{"compound": "CdP2", "space_group": "Pna21", "system": "Ti substituting for Cd, 1 in 8", "method": "DFT-HSE06", "computed widest gap near the Fermi level [eV]": 1.539, "computed gap between filled and empty levels [eV]": 1.539, "net spin moment of the cell [μB]": 2, "largest spin moment on one atom [μB]": 1.501, "lab value": "undoped CdP2 (P43212): band gap = 2.02 eV (single crystal, 293 K)"}
{"compound": "Y₄Ag₃Zn intermetallic", "space_group": "P4/mmm", "system": "(110) facet, 12.6 Å film", "method": "DFT-HSE06", "density of states within about 0.2 eV of the Fermi level [states/eV per atom]": 0.679}
{"compound": "body-centered tetragonal gallium", "system": "(100) facet, 11.2 Å film", "method": "DFT-PBEsol", "remark": "doubtful", "density of states within about 0.2 eV of the Fermi level [states/eV per atom]": 0.441}
{"compound": "TiTa₂Ru₆Al₃ intermetallic", "space_group": "P-3m1", "method": "DFT-r2SCAN", "formation energy [eV per atom]": -0.8}
{"compound": "molybdenum cobalt nickel silicide (MoCoNi₂Si₅)", "space_group": "Imm2", "method": "SevenNet-0 (machine-learned potential)", "lowest optical phonon at the zone centre (negative if imaginary) [cm⁻¹]": 77.50}
{"compound": "Al₆C₃N₂", "space_group": "R-3m", "system": "Mn on the Al site (next to 1 C and 3 N), 1 in 24", "method": "DFT (LDA)", "net spin moment of the cell [μB]": 4.037, "largest spin moment on one atom [μB]": 3.605}
{"compound": "chromium silver sulfide (CrAg₃S₄)", "space_group": "Fmm2", "method": "SevenNet-0 (machine-learned potential)", "volume [Å³ per atom]": 22}
{"compound": "beta-tungsten diphosphide", "system": "Cr on the W site, 1 in 12", "method": "DFT-r2SCAN", "substitution energy [eV]": 0.4}
{"compound": "Au₅Ag intermetallic", "system": "thin film exposing the (10-10) face, about 9 Å thick ({11-20} on the underlying hexagonal axes), with Cu for the outermost Au", "method": "DFT-HSE06", "computed band gap [eV]": 0.0}
{"compound": "BaHfSe3", "space_group": "Cmcm", "system": "(001) surface, 10.4 Å film", "method": "optB88-vdW", "remark": "doubtful: it includes the strain energy of another functional's geometry", "surface energy [J/m²]": 0.5}
{"compound": "HfAgZn₁₄ intermetallic", "space_group": "Amm2", "system": "neutral antisite Ag on the Zn sublattice (next to 12 Zn), 32-atom cell, from the pure elements", "method": "r2SCAN+SOC", "formation energy [eV]": -0.1}
{"compound": "ordered Zr₀.₇₅Ti₀.₂₅Pd₃", "space_group": "P-3m1", "method": "SevenNet-l3i5 (machine-learned potential)", "shear modulus (Hill average) [GPa]": 49.29, "Young's modulus (Hill average) [GPa]": 134.7, "highest zone-centre vibration of the computed cell [cm⁻¹]": 218.5, "energy of mixing from TiPd3 and ZrPd3 in the P63/mmc structure [meV/atom]": 8.259, "Poisson's ratio (Hill average)": 0.366, "longitudinal speed of sound in a polycrystal [km/s]": 4.773}
{"compound": "potassium sodium silver phosphide (KNa₂Ag₃P₂)", "space_group": "R-3m", "system": "neutral missing Na atom, 32-atom cell, from the pure elements", "method": "DFT-HSE06", "remark": "doubtful: it includes the strain energy of another functional's geometry", "formation energy [eV]": 2.0}
{"compound": "Mg2Zr4In9Pb", "space_group": "P1", "system": "far pair", "method": "MS0", "density of states within about 0.4 eV of the Fermi level [states/eV per atom]": 0.463}
{"compound": "cesium rubidium silver phosphide (CsRbAgP)", "space_group": "Ama2", "method": "BLYP", "hole mass (harmonic mean over directions) [m_e]": 1.694}
{"compound": "iron copper oxide (FeCuO)", "space_group": "P4/nmm", "system": "two-dimensional (2D) nanosheet, 1 layer", "method": "HISS", "remark": "not the ground state", "computed band gap [eV]": 0.0}
{"compound": "MnCo₅ intermetallic", "space_group": "P4/mmm", "system": "(110) facet, 10.3 Å film", "method": "MEAM (force field)", "surface energy [J/m²]": 2.0}
{"compound": "indium gallium aluminum antimonide (InGa₄AlSb₆)", "space_group": "P2", "system": "neutral antisite In on the Ga sublattice (site 2 of 2), 24-atom cell, from the pure elements", "method": "PET-OMAD-S (machine-learned potential)", "formation energy [eV]": 0.2}
{"compound": "ZrPtIn intermetallic", "space_group": "F-43m", "system": "(110) facet, 6.7 Å film", "method": "r2SCAN+SOC", "remark": "doubtful: it includes the strain energy of another functional's geometry", "surface energy [J/m²]": 1.6}
{"compound": "RhPoBr", "space_group": "C2/m", "system": "two-dimensional (2D) nanosheet, 2 layers", "method": "HSE12", "electron affinity [eV]": 3.7}
{"compound": "TaMoRuPt intermetallic", "space_group": "Pmmm", "method": "DFT-r2SCAN", "volume [Å³ per atom]": 15}
{"compound": "CrAu₈ intermetallic", "space_group": "I4/mmm", "system": "(110) facet, 12.2 Å film", "method": "DFT-PBEsol", "net magnetic moment [μB per atom]": 0.5}
{"compound": "HfPdGa2", "space_group": "Pnma", "system": "(100) surface, 16.3 Å film", "method": "SCAN+rVV10", "remark": "doubtful: it includes the strain energy of another functional's geometry", "surface energy [J/m²]": 2.2}
{"compound": "ZrTi₂Co₃Cu₆ intermetallic", "space_group": "Fmmm", "method": "DFT-r2SCAN", "volume [Å³ per atom]": 12}